Within r2SCAN, Se substituting for Cl in teepleite (Na2H4BO4Cl) (1/4 substitution) is found to have a net spin magnetisation per cell of 1 μB and a largest atomic spin magnetic moment of 0.485 μB.
Within r2SCAN+rVV10, Ru substituting for Rh in ThCr2Si2-type BaRh2As2 (space group I4/mmm) (25% Ru) is found to have a DOS within ~0.4 eV of EF of 0.534 states/eV per atom.
Within r2SCAN, triclinic Ba4Si2SeS7 (space group P1) is found to have an E_form of -1.9 eV per atom.
A neutral vacancy on the O sublattice (site 1 of 3) in orthorhombic Cs3ReO5 (space group Cmcm) (36 atoms per supercell, pure elements as reference) was studied in MACE-MPA-0 (machine-learned potential), where its defect formation enthalpy ΔHf equals 3.3 eV.
The (001) surface of MnNiGe (space group Pnma) (14.0 Å film) was studied in PBEsol, where its net magnetic moment μ equals 1.0 μB/atom.
Within PBEsol, elpasolite Rb2NaTiF6 is found to have a DOS within ~0.4 eV of EF of 0.420 states/eV per atom, a spin polarization around the Fermi energy of 99.64 % and a largest atomic spin magnetic moment of 0.762 μB.
The (10-10) surface of ScV2B6 (space group P6/mmm) (13.6 Å film) was studied in r2SCAN, where its work function φ equals 5.5 eV.
Within HSE06, a neutral Pd vacancy (site 2 of 2) in ZrPd6Zn (space group P4/mmm) (32-atom cell, from the pure elements) (remark: doubtful: it includes the strain energy of another functional's geometry) is found to have a defect formation enthalpy ΔHf of 1.8 eV.
A (0 1 0)-oriented surface of monoclinic InGaBP3 (space group Cm) (t_film = 3.7 Å) was studied in HSE06, where its average nearest-neighbour interatomic distance equals 2.064 Å, its slab thickness d between the centres of the outermost atoms equals 2.225 Å and its shortest interatomic distance d_min equals 1.885 Å.
Within PET-OMat-S (machine-learned potential), a (1 1 0)-oriented surface of cubic TiPdNiSn (space group F-43m) (t_film = 11.0 Å) is found to have a surface energy of 1.2 J m⁻².
Within LDA, a 2D sheet of triclinic NbReS4 (space group P-1) (layer count 2) is found to have a DOS within ~0.2 eV of EF of 0.356 states/eV per atom.
As substituting for Zn (site 1 of 2) in α-Zn3V2O8 (1/6 substitution) was studied in PBEsol, where its calculated maximum gap around the Fermi energy equals 2.130 eV and its calculated occupied-unoccupied gap equals 0.000 eV. Measurements on undoped Zn3V2O8 (Cmce) find a band gap of 2.96 eV (powder, UV-vis absorption edge with integrating sphere).
Within PBEsol+DMFT, Ni substituting for Cu in tetragonal Sr2CuCrO3S (space group P4/nmm) (25% Ni doping) is found to have a largest screened d-shell local moment in the paramagnetic phase of 2.886 μB and a maximum instantaneous local moment of a d shell of 3.038 μB.
A (1 0 1)-oriented surface of tetragonal MoRu3Si2 (space group P4/mmm) (t_film = 11.0 Å) was studied in PET-OMAD-S (machine-learned potential), where its surface energy equals 2.8 J m⁻².
A neutral vacancy on the La sublattice in tetragonal LaPt3Sn (space group P4mm) (30 atoms per supercell, pure elements as reference) was studied in r2SCAN, where its defect formation enthalpy ΔHf equals 4.7 eV.
Within EV93, a neutral vacancy on the O sublattice (site 2 of 2) in rhombohedral Mg2PbMnO6 (space group R3) (40-atom supercell) is found to have a net spin magnetisation per cell of 12 μB and a largest atomic spin magnetic moment of 2.785 μB.
The (111) surface of Pd2Ni6N (space group Fm-3m) (4.2 Å film) was studied in HSE06 (remark: doubtful), where its DOS within ~0.2 eV of EF equals 0.548 states/eV per atom.
Si substituting for P in GaBPSb (space group P3m1) (1 in 9) was studied in rev-vdW-DF2, where its calculated maximum gap around the Fermi energy equals 0.457 eV and its calculated occupied-unoccupied gap equals 0.000 eV.
Within LDA, a (1 1 0)-oriented surface of tetragonal IrRh2Pt (space group P4/mmm) (t_film = 3.8 Å) (remark: doubtful: it includes the strain energy of another functional's geometry) is found to have a surface energy of 3.3 J m⁻².
A sheet of ZrSnS3Se (space group Cm) (1 layer) was studied in rev-vdW-DF2, where its DOS within ~0.2 eV of EF equals 0.177 states/eV per atom.
Within HSE06, a (101)-oriented slab of Sc5Pd4Al (film thickness ~10 Å, {510}-oriented with respect to the parent cubic axes, Ni in place of the outermost Pd) is found to have a DOS within ~0.2 eV of EF of 0.554 states/eV per atom.
Within PBEsol, a (11-20)-oriented surface of trigonal Co2PtTe6 (space group P-31m) (t_film = 13.4 Å) is found to have a work function φ of 4.9 eV.
Within LDA, a (10-10)-oriented surface of trigonal La3BiSe2 (space group P-3m1) (t_film = 7.6 Å) is found to have a work function φ of 3.3 eV.
Within PBEsol, Nb substituting for Zn in stannite-type Cu2ZnGeS4 (1/5 substitution) is found to have a substitutional energy of 1.2 eV.
Within PBEsol, a neutral vacancy on the Al sublattice (next to 4 Al and 12 Fe) in trigonal ScFe8Al3 (space group P3m1) (36-atom supercell) is found to have a DOS within ~0.4 eV of EF of 1.088 states/eV per atom, a spin polarization around the Fermi energy of -3.86 %, a net spin magnetisation per cell of 24.02 μB and a largest atomic spin magnetic moment of 1.366 μB.
Within HSE06, Cu substituting for Mg in tetragonal Mg2CdZn2Te5 (space group I-4m2) (1/10 substitution) (remark: doubtful: it includes the strain energy of another functional's geometry) is found to have a substitutional energy of 2.7 eV.
trigonal ZrP2O6F2 (space group P-3m1) was studied in r2SCAN-L, where its calculated band-gap energy equals 4.4 eV.
Within HSE06, Hf substituting for Ti in Ti2Co3Ni (space group R-3m) (1 in 8) (remark: doubtful: it includes the strain energy of another functional's geometry) is found to have a substitutional energy of -10.2 eV.
Within r2SCAN, a neutral K self-interstitial in trigonal KMnSbI6 (space group P312) (27 atoms per supercell, pure elements as reference) (remark: doubtful: it includes the strain energy of another functional's geometry) is found to have a defect formation enthalpy ΔHf of -0.9 eV.
Within HISS, Br substituting for O (site 1 of 3) in SiO2 (space group C2/c) (8.33% Br) is found to have a calculated occupied-unoccupied gap of 3.214 eV, a net spin magnetisation per cell of 1 μB and a largest atomic spin magnetic moment of 0.144 μB.
A (1 0 0)-oriented surface of monoclinic B5P2AsSb2 (space group C2) (t_film = 11.5 Å) was studied in HISS (remark: doubtful: it includes the strain energy of another functional's geometry), where its surface energy equals 2.2 J m⁻².
A (010)-oriented slab of IrNiO4 (~12 Å thick ({110} of the parent tetragonal lattice), outermost O replaced by N) was studied in PBEsol, where its calculated band-gap energy equals 0.0 eV.